We ran r2SCAN+rVV10 on atomic chlorine (one atom) on free-standing single-layer graphene with one V_C defect (remark: the atom probably desorbs more easily than it passes) and found that its zero-point correction to the barrier to pass through the sheet from where it lands is 0.02 eV.
We ran PW6B95-D3(BJ)//ωB97X-D3(BJ) on the abstraction Ga(CH3)3(g) + Cl(g) → Ga(CH2)(CH3)2(g) + HCl(g) (remark: the same calculation in ωB97M-V missed its lab check on activation energies; the saddle lies below the separated products) and found that its activation enthalpy at 298 K relative to the separated reactants on the doublet surface is -34.0 kJ/mol.
We ran transition-state theory on ωB97M-V//r2SCAN+rVV10 on the reaction Ru(dmbd)(CO)3 → Ru(dmbd)(CO)2* + CO (Ru(dmbd)(CO)3 = tricarbonyl(2,3-dimethylbutadiene)ruthenium) at a full inhibitor layer of bis(dimethylamino)dimethylsilane (bound by SiMe2(NMe2)2 + H* → SiC4H12N* + C2H7N; 2.1 per nm²) on non-crystalline SiO2 with 4.1 surface OH groups per square nanometer (at a gas pressure of 10 Pa, in a 1.45 nm² simulation cell) (remark: not checked against measurements; one patch of a glass that a learned potential made; the slab has a lower form; with estimated vibrations) and found that its log10 of the net rate per site in s⁻¹ at 150 °C, ignoring competing reactions is -17.4, its log10 of the net rate per site in s⁻¹ at 250 °C, ignoring competing reactions is -14.8 and its log10 of the net rate per site in s⁻¹ at 350 °C, ignoring competing reactions is -12.9.
When PdF2 [Pbca] is calculated with r2SCAN+rVV10//rev-vdW-DF2 (remark: not checked against measurements; counts from a falsely ferromagnetic state of an element; open d shells are described poorly without a U), the enthalpy of formation is -1.44 eV/atom. In experiments on PdF2 (P42/mnm), the formation enthalpy is -495 kJ/mol (at 298 K, by solution calorimetry).
We ran DLPNO-CCSD(T)/CBS//B3LYP-D4 plus ωB97M-V/SMD solvation with no outer waters and a literature proton hydration energy on the reaction [In(H3SiO4)(H2O)5]²⁺ ⇌ [In(H3SiO4)(OH)(H2O)4]⁺ + H⁺ in aqueous solution (ligand, in any protonation state: silicate) (remark: the same calculation in ωB97M-V/SMD missed its lab check; the method's mean absolute error on like measurements is 4.4 log units) and found that its −log Ka at 25 °C is 1.6.
We ran PBE0-D3(BJ)/SMD//B3LYP-D4 on the reaction of aqueous HF with Ge(SiH3)2(OH)-H (a cluster model of SiGe) that breaks the Ge-H bond (microsolvated by 3 extra waters, 1 mol/L etchant, associative route) (remark: this method missed its lab check; ωB97M-V's barriers for Ge and SiGe are far above those from measured etch rates) and found that its Gibbs energy of activation at 25 °C taken as the largest increase from the reactants or any preceding minimum is 117.6 kJ/mol and its decadic logarithm of the Eyring–Polanyi rate per bond in s⁻¹ at 25 °C with etchant at 1 mol dm⁻³ is -7.8.
We ran r2SCAN meta-GGA on an In atom (bonded to 5 O; 4.00 Å from the defect) at an O vacancy (charge +2; the missing O was bonded to 3 Ga; nearest metals Ga at 1.9 Å, Ga at 1.9 Å, Ga at 2.4 Å, Zn at 2.7 Å and Zn at 3.1 Å) in amorphous In-Ga-Zn-O (In:Ga:Zn = 1:3:2) (remark: such values missed their lab check, which had only other elements; a learned potential made the glass; the sign means little, as η is near 1) and found that its ¹¹⁵In quadrupolar coupling constant C_Q is -150 MHz and its asymmetry parameter of the nuclear quadrupole interaction is 0.92.
We ran r2SCAN meta-GGA on the asymmetric 73° grain boundary (1 0 -1)/(2 -1 -9) in D023 Al3Zr and found that its r_max of the interstitial voids (to the nearest nucleus) is 2.43 Å.
When an isolated neutral Kr–Re atom pair (lowest electronic state found, head-on collision, vs. center-of-mass energy) is calculated with scalar-relativistic MP2 (remark: not checked against measurements), the internuclear separation at closest approach for E = 300 eV is 0.935 Å and the internuclear separation at closest approach for E = 1000 eV is 0.689 Å.
When an ordered monolayer of the amine C6H7N (R-NH2 → RNH2*, R = phenyl) on clean ruthenium (0001) surface (packing density 3.17 molecules/nm², 1 per supercell) is calculated with rev-vdW-DF2 (remark: this kind of calculation missed its lab check), the molecular layer thickness, taken as the vertical distance from the uncoated surface's top atom to the layer's top atom, H not counted is 5.1 Å.
We ran rev-vdW-DF2//r2SCAN+rVV10 on the reaction Ga(C2H5)3(g) → Ga(C2H5)2* + C2H5* (dissociative adsorption; Ga(C2H5)2 goes to the P atom and C2H5 to the In atom) at two top atoms that surface each other across a trough (bare In and bare P) on clean (110) surface of InP (surface cell area 1.47 nm²) (remark: not checked against measurements) and found that its pre-reaction adsorption energy, negative when bound is -1.30 eV and its E_rxn (product vs. separated reactants) is -1.19 eV.
When the gas-phase ion-pair formation e⁻ + Ta(NEtMe)2 → Ta(NEtMe)⁻ + NEtMe⁺ (rearranged) + e⁻ is calculated with r2SCAN-D4//ωB97X-D3(BJ) (remark: not checked against measurements), the thermochemical threshold at 0 K is 9.00 eV.
When the gas-phase dissociative electron attachment e⁻ + HfCpMe → HfMe⁻ + Cp is calculated with r2SCAN-D4//ωB97X-D3(BJ) (remark: not checked against measurements), the thermochemical threshold at 0 K is 4.07 eV.
We ran ωB97M-V//ωB97X-D3(BJ) on electron-impact dissociative attachment of TaCl3Br gas forming TaCl2Br and Cl⁻ (remark: not checked against measurements; a ground state's spin is unsure) and found that its thermochemical threshold at 0 K is 0.86 eV.
We ran scalar-relativistic CCSD(T) on an isolated neutral Ca–Re atom pair (lowest electronic state found, relative to the separated-atom limit) (remark: not checked against measurements) and found that its interaction energy at a separation of 0.7 Å is 637.9 eV, its interaction energy at a separation of 0.8 Å is 378.4 eV and its interaction energy at a separation of 0.9 Å is 229.7 eV.
When an O atom (bonded to 2 Ga and 1 Zn; to 3 Ga and 1 Zn without the defect; 2.65 Å from the defect) at an O vacancy (charge 0; the missing O was bonded to 1 In, 2 Ga and 1 Zn; nearest metals Ga at 1.6 Å, In at 1.7 Å, Ga at 2.1 Å, Zn at 2.5 Å and Zn at 3.6 Å) in amorphous In-Ga-Zn-O (In:Ga:Zn = 1:2:1) is calculated with HSE06 on r2SCAN geometries (remark: such values missed their lab check; a learned potential made the glass), the ¹⁷O NMR quadrupolar coupling parameter C_Q is -5.56 MHz.
When the reaction O-H* + HfCl4 → O-HfCl3* + HCl at a full inhibitor layer of butanethiol (bound by BuSH + OH* → C4H9S* + H2O; 5.2 per nm²), less one molecule per cell, on non-crystalline InGaZnO4 with 6.9 surface OH groups per square nanometer (1.16 nm² surface unit cell) is calculated with HSE06-D3(BJ)//r2SCAN+rVV10 (remark: not checked against measurements; one patch of a glass that a learned potential made; the separated products may be too high; the slab has a lower form), the overall energy change of reaction from isolated reactants to isolated products is -0.42 eV.
We ran r2SCAN+rVV10 on a 6-atom Rh cluster on bare NiAl(110) (unreacted with the surface) (remark: this method missed its lab check; a larger cell may hold a lower, longer shape) and found that its energy of the heaped or upright form less the flat-lying form is 0.95 eV.
We ran rev-vdW-DF2 on the (111) facet of Al3Sc, Al/Sc-terminated, with adsorbed NH (1.16 nm² surface supercell) (remark: not checked against measurements) and found that its adsorbate formation energy averaged over the layer, 0.9 nm⁻², with chemical potentials set by NH3(g) and H2(g) is -1.20 eV, its adsorbate formation energy averaged over the layer, 3.4 nm⁻², with chemical potentials set by NH3(g) and H2(g) is -1.31 eV, its adsorbate formation energy averaged over the layer, 5.2 nm⁻², with chemical potentials set by NH3(g) and H2(g) is -1.25 eV, its adsorbate formation energy averaged over the layer, 6.9 nm⁻², with chemical potentials set by NH3(g) and H2(g) is -1.23 eV and its adsorbate formation energy averaged over the layer, 10.3 nm⁻², with chemical potentials set by NH3(g) and H2(g) is -1.18 eV.
We ran DFT-LDA on La-doped wurtzite GaN with La on 16.7% of cation sites ((0001) film, -2% biaxial strain, one Ga40La8N48 SQS) (remark: not checked against measurements) and found that its static relative permittivity εr normal to c at constant strain is 12.76 and its ε∥(0) for E ∥ c at fixed strain is 14.55.
When polar orthorhombic (Pca21) Hf0.5Zr0.5O2 with Al on 18.8% of the cation sites and compensating vacancies on 4.69% of the O sites (stress-free, one quasi-random Hf13Zr13Al6O61 cell) is calculated with r2SCAN+rVV10, the effective coordination number (ECN) of Al is 4.5, the mean bond length of aluminum atoms is 1.848 Å, the effective coordination number (ECN) of Hf is 6.3, the mean bond length of hafnium atoms is 2.110 Å, the effective coordination number (ECN) of Zr is 6.6 and the mean bond length of zirconium atoms is 2.137 Å.
When Ru_Si in TaSi2(10-12) (Si termination, depth 0.4 Å) is calculated with rev-vdW-DF2 (remark: this method missed its lab check on pure metals), the Ru-for-Si substitution energy vs. solid ruthenium and silicon is 1.50 eV and the energy of segregation from the corresponding site 4.2 Å deep to this site (negative if favorable) is -0.16 eV.
We ran HSE06 hybrid DFT on interstitial Co in 4H-SiC [P63mc] (net spin 1 μB at charge 0 and 0 μB at charge -1) (remark: one charge is never the lowest (negative U); such values missed their lab check) and found that its E_rel (q = 0, from the q = -1 geometry) is 0.35 eV, its SHR in charge state 0, from the geometry of charge state -1 is 5.2, its energy of the effective phonon mode at charge 0, 1D configuration coordinate for the 0/-1 transition is 59 meV, its E_rel (q = -1, from the q = 0 geometry) is 0.33 eV, its SHR in charge state -1, from the geometry of charge state 0 is 4.9 and its energy of the effective phonon mode at charge -1, 1D configuration coordinate for the 0/-1 transition is 59 meV.
When a Ga atom (bonded to 4 O; 3.53 Å from the defect) at an O vacancy (charge 0; the missing O was bonded to 3 Ga; nearest metals Ga at 1.5 Å, Ga at 1.8 Å, Ga at 2.1 Å, Ga at 3.2 Å and Ga at 3.5 Å) in a-In-Ga-O (cation ratio In:Ga = 1:5) is calculated with HSE06 on r2SCAN geometries (remark: such values missed their lab check; a learned potential made the glass), the gallium-71 quadrupolar coupling C_Q is -17.5 MHz.
We ran DFT (PBEsol) on the band of the bend of CH bonded to two C (mixed with the C-C stretch of CH bonded to two C; bend of CH bonded to two C and Hf; the 3rd highest in wavenumber of 7 such; one mode per cell) at the reacting site after the step O-H* + Hf(MeCp)2Me(OMe) → O-Hf(MeCp)2(OMe)* + CH4 on hydroxylated α-Al2O3(0001), with 15.3 bridging OH per nm² (1.4 nm² cell) (remark: not checked against measurements; the product may have lower forms) and found that its infrared intensity I⊥ (per cell, field perpendicular to the surface plane) is 2.0 km/mol.
When the reaction Hf(NO3)4 → HfN4O12* (with its ring open) at a full inhibitor layer of acetylacetone (enol) (bound by Hacac → C5H7O2* + ½ H2; 2.7 per nm²), less one molecule per cell, on pristine W(110) (1.48 nm² surface unit cell) is calculated with rev-vdW-DF2//r2SCAN+rVV10 (remark: not checked against measurements; its electronic state is in doubt; other bonds change too), the adsorbed-product state energy with respect to the isolated reactants is -16.42 eV.
When (Zn, Si)-codoped w-GaN with Zn on 16.7% and Si on 16.7% of cation sites ((0001) film, +2% biaxial strain, one Ga32Zn8Si8N48 SQS) is calculated with r2SCAN+rVV10, the mean Bader charge on Ga atoms is 1.66 e, the mean Bader charge on Zn atoms is 1.12 e, the mean Bader charge on Si atoms is 3.13 e and the mean Bader charge on N atoms is -1.82 e.
When a surface Ru atom (bonded to 6 Al and 4 Ru, and to O of the adsorbate; 0.2 Å above the adsorbate-free surface's top heavy atom; one of 2 alike) beside intact adsorbed O2 on clean RuAl(110) (adsorption density 1.00 nm⁻²) is calculated with RPBE ΔSCF on r2SCAN+rVV10 geometries (remark: its lab check passed, but had no case like this; its calibration, in a metal, may not carry over; at best metastable, as a reacted form is lower), the Ru 3d5/2 BE (vs. EF, one-point calibration to experiment) is 279.27 eV.
We ran ωB97M-V/SMD//B3LYP-D4 on neutral Ge–Si bond hydrolysis in GeH(SiH3)(OH)–SiH3 (SiGe cluster model) in water (+3 explicit H2O, pure H2O, direct, no adduct) (remark: this method missed its lab check; the change with temperature is unreliable; ωB97M-V's barriers for Ge and SiGe are far above those from measured etch rates) and found that its Gibbs energy of activation at 80 °C taken as the largest increase from the reactants or any preceding minimum is 175.4 kJ/mol, its log10(k_Eyring/s⁻¹) per bond at 80 °C in pure water is -13.1, its Gibbs energy of activation at 160 °C taken as the largest increase from the reactants or any preceding minimum is 188.3 kJ/mol and its log10(k_Eyring/s⁻¹) per bond at 160 °C in pure water is -9.7.
When the ligand transfer F* + SiHCl(CH3)2 → Cl* + SiHF(CH3)2, which hands Cl to the added Al atom (originally bonded to 5 F) on α-AlF3(01-12) with one added AlF3 unit (1.92 nm² cell) is calculated with r2SCAN+rVV10, the chlorine-aluminum distance in the transition-state geometry, for the bond that forms is 2.41 Å, the silicon-fluorine distance in the transition-state geometry, for the bond that forms is 2.07 Å, the silicon-chlorine distance in the transition-state geometry, for the bond that breaks is 2.25 Å, the F–Al distance at the saddle point, shorter of two bonds broken by the reaction is 1.74 Å, the F-Al distance at the transition state, a bond that the reaction breaks, longer of two is 3.83 Å and the lower bound on the magnitude of the transition-state imaginary frequency is 102 cm^-1.
When a single iodine atom substituted into the rhodium lattice 5.2 Å beneath the (110) face is calculated with rev-vdW-DF2 (remark: this method missed its lab check on pure metals), the formation energy of substitutional I on the Rh site relative to HI(g) − 1/2 H2(g) and Rh(s) is 2.21 eV.
We ran r2SCAN ΔSCF on S at the O position neighboring H in an interstitial position in zincite (ZnO) (charge +1, atom: Zn with 3 O at 1.88 to 2.39 Å, 1 S at 2.22 Å and 2 Zn at 2.71 to 2.72 Å, 2.2 Å from the defect) (remark: such values missed their lab check, which had only other elements) and found that its EB(Zn 2p) − EB(Zn 2p, perfect crystal) is 1.34 eV, its initial-state contribution to the Zn 2p core-level shift relative to the perfect crystal is 1.90 eV and its final-state term of the Zn 2p CLS (referenced to the defect-free bulk) is -0.56 eV.